First-principles data

Crystal & Space group & System & Functional & Result & measured \\
\hline
Hf$_{3}$TiC$_{2}$N$_{2}$ & P4mm, No. 99 & - & MACE-MPA-0 (machine-learned potential) & heat of formation -1.42 eV per atom & - \\
GeZrO$_{4}$ & R$\bar{3}$m, No. 166 & lattice fixed to that of HfZrO$_{4}$ & DFT (PBEsol) & CBM effective mass 0.40 m_0 & - \\
trigonal tellurium & P3$_{1}$21, No. 152 & +2% biaxial strain in (0001), no Poisson relaxation & DFT (PBE) & calculated bandgap 0.27 eV & unstrained Te (P3221): band gap = 0.33 eV \\
AlSbP$_{2}$Cl$_{2}$ & P2/m, No. 10 & - & LAK & calculated bandgap 0.00 eV & - \\